Computed values

- M'-O$_4$TaY: HSE06@PBE calculated minimum direct band gap 6.310 eV; vs experimental value: O4TaY (C2/c): optical gap = 5.0 eV (single crystal, absorption edge from Tauc plots of polarized transmittance)